Computed values

With bond-order (force field), we obtain for Cd<sub>6</sub>Se<sub>5</sub>Te [No. 146] (-1% [0001] uniaxial strain) a volume of 28.4 Å³ per atom.
With DFT (PBE), we obtain for Tb<sub>2</sub>Zr<sub>2</sub>Co<sub>3</sub>P<sub>8</sub> [No. 115] a volume of 16.1 Å³ per atom.
With SevenNet-l3i5+D3(BJ) (machine-learned potential), we obtain for Al<sub>5</sub>P<sub>2</sub>As<sub>2</sub>Sb [No. 44] a volume of 22.9 Å³ per atom.
With PBEsol+D3, we obtain for Ga<sub>2</sub>TeSe [No. 160] (-1.5% (0001) biaxial strain) a volume of 26.4 Å³ per atom.
With PET-OMAD-S (machine-learned potential), we obtain for WS<sub>3</sub> [No. 129] a volume of 28.5 Å³ per atom.
Calculations on MgCdGa4O8 [F-43m] with DFT (PBEsol) yield a volume of 11.0 Å³ per atom.
With DFT (PBE), we obtain for InBN<sub>2</sub> [No. 160] (at 8 gigapascals) a volume of 10.3 Å³ per atom.
With SevenNet-0 (machine-learned potential), we obtain for Sr<sub>3</sub>YSi<sub>8</sub> [No. 155] a volume of 22.6 Å³ per atom.
With GFN1-xTB (tight binding), we obtain for 3C-SiC [No. 216] (+3% (110) biaxial strain) a volume of 11.8 Å³ per atom. In experiments on unstrained SiC (F-43m), the volume is 10.35 Å³/atom (diffraction).
With PBE+D3(BJ), we obtain for ReWS<sub>3</sub>Se [No. 156] a volume of 17.7 Å³ per atom.
With r2SCAN meta-GGA, we obtain for MgHg<sub>7</sub>S<sub>6</sub>Se<sub>2</sub> [No. 156] a volume of 26.5 Å³ per atom.
Calculations on Zr<sub>2</sub>RuNb<sub>2</sub>N<sub>5</sub> [No. 160] with WC yield a volume of 10.9 Å³ per atom.
Calculations on HfVMo2 [P2/m] with r2SCAN meta-GGA yield a volume of 16.3 Å³ per atom.
Calculations on W<sub>3</sub>MoSe<sub>8</sub> [No. 187] with DFT-LDA yield a volume of 19.6 Å³ per atom.
Calculations on Zr<sub>2</sub>WMo<sub>3</sub>N<sub>6</sub> [No. 156] (+2% (11-20) biaxial strain) with r2SCAN meta-GGA yield a volume of 11.0 Å³ per atom.
With PET-MAD-S 1.6+D3(BJ) (machine-learned potential), we obtain for V<sub>2</sub>O<sub>5</sub> [No. 2] (+2% (100) biaxial strain) a volume of 12.9 Å³ per atom. In the lab, unstrained V2O5 (Pmmn) shows a volume of 12.91 Å³/atom (diffraction).
Calculations on Ca<sub>2</sub>NiAs<sub>2</sub>O<sub>8</sub> [No. 12] with PBE+U yield a volume of 14.5 Å³ per atom.
Calculations on InCo<sub>3</sub>BiS<sub>2</sub> [No. 166] (-3% (0001) biaxial strain) with MACE-MPA-0 (machine-learned potential) yield a volume of 15.9 Å³ per atom.
With PET-OMat-S+D3(BJ) (machine-learned potential), we obtain for In<sub>5</sub>GaTe<sub>2</sub>Se<sub>4</sub> [No. 156] (+1% [11-20] uniaxial strain) a volume of 30.4 Å³ per atom.
Calculations on Zr<sub>2</sub>GeSiO<sub>8</sub> [No. 47] with DFT (PBE) yield a volume of 11.2 Å³ per atom.
With PBE+D3, we obtain for K<sub>2</sub>Sb<sub>2</sub>Al<sub>2</sub>O<sub>7</sub> [No. 164] a volume of 17.9 Å³ per atom. Experiment gives it a volume of 17.00 Å³/atom (293 K, diffraction).
With DFT-LDA, we obtain for rocksalt ScSe a volume of 19.1 Å³ per atom. In the lab, it shows a volume of 20.09 Å³/atom (diffraction).
With PET-OMat-S (machine-learned potential), we obtain for TiVO<sub>4</sub> [No. 3] a volume of 20.0 Å³ per atom.
Calculations on RbYF<sub>4</sub> [No. 166] with PET-MAD-S 1.6+D3(BJ) (machine-learned potential) yield a volume of 16.7 Å³ per atom.